Within DFT-PBEsol, tetragonal ordered Ge0.5Si0.5O2 (I-4, #82) (+2.4% biaxial strain in the (110) plane) is found to have an atomic volume of 16.0 A^3/atom.
Within DFT-PBE, cubic perovskite PbSnO3 (Pm-3m) (at 4 GPa, started as Pmmm) is found to have a calculated E_gap of 1.40 eV. As measured, PbSnO3 (Fd-3m) at ambient pressure has a band gap of 2.8 eV (powder, UV-vis diffuse reflectance).
zinc-blende cadmium monosulfide was studied in SevenNet-l3i5+D3(BJ) (machine-learned potential), where its energy relative to wurtzite equals -4.95 meV per atom.
tetragonal ZrAgZnC2 (I-4m2, #119) was studied in MACE-MPA-0 (machine-learned potential) (remark: without LO-TO splitting), where its maximum zone-center phonon frequency (no LO-TO splitting) equals 476 cm-1.
Within PET-MAD-S 1.6 (machine-learned potential), In3GaO6 (R3) (+1.2% biaxial strain in the (11-20) plane) is found to have an atomic volume of 12.0 A^3/atom.
Within DFT (LDA), Ga3N2P (P3m1) is found to have a DOS near EF (about ±0.4 eV) of 0.063 states/eV per atom.
Within PET-OMat-S (machine-learned potential), a sheet of GeSb2Se4 (remark: without LO-TO splitting) is found to have a maximum zone-center phonon frequency (no LO-TO splitting) of 208 cm-1.
Within DFT (LDA), rhombohedral Sn2CGe (R3m, #160) (-1% biaxial strain in the (10-10) plane) is found to have a calculated E_gap of 0.00 eV.
Rb2MnTe2 (Ibam) (at 2 GPa) was studied in DFT-PBEsol, where its longest Te–X distance (X = first-shell neighbor) equals 2.685 angstrom and its relative change in volume ΔV/V0 equals -8.478 %.
orthorhombic PbSrSn2O6 (Pmm2, #25) was studied in DFT-PBE (remark: doubtful), where its orientationally averaged effective hole mass (harmonic average) equals 1.679 mₑ.
Within DFT-r2SCAN, tetragonal ordered Ta0.5Nb0.5Ru3 (P4/mmm, #123) is found to have an atomic volume of 14.6 A^3/atom.
Within PET-OMat-S (machine-learned potential), TiZrVSi6 (P2) is found to have a formation energy per atom of -0.46 eV per atom.